With PBEsol, we obtain for Rb2CaMgSb2 in P-4m2 a cell volume per atom of 36.3 Å³ per atom.

With PET-MAD-S 1.6 (machine-learned potential), we obtain for BeSO4 in I-4 a directionally averaged lattice thermal conductivity κ_L at 300 K of 16.50 W/mK, a lattice contribution to the thermal conductivity normal to the c axis at 300 K of 17.38 W/mK, a c-axis component of the lattice thermal conductivity tensor at 300 K of 14.74 W/mK and a mean phonon thermal conductivity κ_ph at 300 K, excluding phonon-isotope scattering of 16.54 W/mK.

With HSE06, we obtain for Pt₆MoZn in #123 (cell parameters taken from MgMoPt₆) a calculated band gap of 0.00 eV.

With r2SCAN+rVV10, we obtain for ordered Ge₀.₂₅Sn₀.₇₅O in #38 a cell volume per atom of 16.4 Å³ per atom.

Calculations on Zn₂RuLa₃ in #123 (-0.8% isotropic strain within the (001) plane) with MACE-MPA-0 (machine-learned potential) yield a cell volume per atom of 25.1 Å³ per atom.

With SevenNet-l3i5 (machine-learned potential), we obtain for Ni3AuSn2 in P6/mmm a frequency of the lowest Γ-point optical mode (negative values denote imaginary frequencies) of 47.84 cm^-1.

Calculations on ZnHg₂MgSe₄ in #160 with HISS yield a frequency of the lowest Γ-point optical mode (negative values denote imaginary frequencies) of 23.29 cm^-1.

Calculations on AuV₂Ti in #216 (cell parameters taken from TiV₂Ir) with r2SCAN yield a λ of 0.519 and a 300 K electron mean free path of 2.318 nm.

With LDA (VWN), we obtain for δ-Al₃Pd₂ (-1% isotropic strain within the (112̄0) plane) a DOS near E_F (about ±0.2 eV) of 0.234 states/eV per atom.

Calculations on Mg₅Cd₂O₇ in #160 with PBEsol yield a volumetric mass density of 4.165 g/cm^3, a mean NN distance of 1.997 Å, an a-axis length of 3.306 Å, a unit-cell edge length c of 57.91 Å and an average of the 4 shortest interatomic distances from the O site of 2.044 Å.

With HSE06, we obtain for InSr₃O in #221 (remark: doubtful: it includes the strain energy of another functional's geometry) an E_f of -1.32 eV per atom.

Calculations on hexagonal InNi₃ (under uniaxial strain of -0.8% in the [11̄00] direction) with r2SCAN+rVV10 yield a magnetic moment of 0.21 μB/atom.

With SevenNet-l3i5 (machine-learned potential), we obtain for CuAu₆ in #123 an E_f of 0.05 eV per atom.

Calculations on CuPt₄ in #139 with LDA yield a DOS near E_F (about ±0.2 eV) of 1.571 states/eV per atom.

With r2SCAN, we obtain for CuRhIr₂ in #25 a cell volume per atom of 13.5 Å³ per atom.

Calculations on Al₂ScYN₄ in #12 (+1.5% isotropic strain within the (001) plane) with r2SCAN yield an a-axis length of 10.35 Å, a b-axis length of 3.139 Å, a unit-cell edge length c of 5.410 Å, a volumetric mass density of 4.686 g/cm^3, a mean NN distance of 2.108 Å and a shortest Al–X distance (X in the first shell) of 2.030 Å.

With GFN1-xTB (tight binding), we obtain for anti-CdI2-type dititanium monoxide (under uniaxial strain of +2% in the [11̄00] direction) a frequency of the lowest Γ-point optical mode (negative values denote imaginary frequencies) of 155.5 cm^-1.

Calculations on P₄Se₃O₄ in #38 with HSE06 (remark: doubtful: it relaxed to a cell whose proportions differ from the given one's by over 8%) yield an E_f of -0.49 eV per atom.

With r2SCAN+D3(BJ)-ATM, we obtain for B2 RuV in #221 (+3% (110) biaxial strain, out-of-plane dimension fixed) a DOS near E_F (about ±0.2 eV) of 1.702 states/eV per atom, an avg. Fermi velocity v_F of 2.867 10⁵ m/s, a ΔE vs. the undeformed cell of 42.54 meV per atom and an avg. in-plane stress (+ = tension) of 15.64 GPa.

With LDA, we obtain for ordered HfS₁.₅Te₀.₅ in #156 a cell volume per atom of 22.8 Å³ per atom.

With TM, we obtain for CuAuHf in #129 (cell parameters taken from HfPdCu) a DOS near E_F (about ±0.2 eV) of 0.438 states/eV per atom.

Calculations on Cd2Sc3InO8 in R-3m (-1.2% biaxial strain in the (0001) plane) with r2SCAN+D3(BJ) yield a frequency of the lowest Γ-point optical mode (negative values denote imaginary frequencies) of 105.8 cm^-1, an average ε_∞ of 4.185, a zero-frequency electronic refractive index (directional average) of 2.046 and a n_e − n_o of 0.026.

Calculations on Ti2TaAlC2 in P3m1 with PBEsol yield a DOS near E_F (about ±0.4 eV) of 0.325 states/eV per atom, a G_VRH of 136.9 GPa, a Young's modulus (Voigt–Reuss–Hill average) of 329.3 GPa, a single-crystal elastic constant C11 of 374.4 GPa, a single-crystal elastic constant C12 of 94.09 GPa and a single-crystal elastic constant C13 of 103.0 GPa.

With HSE06, we obtain for spinel CdIn2O4 in Fd-3m (-1% uniaxial strain along [001]) a cell volume per atom of 13.8 Å³ per atom. Experiment gives unstrained CdIn2O4 (Fd-3m) a volume of 13.75 Å³/atom (diffraction).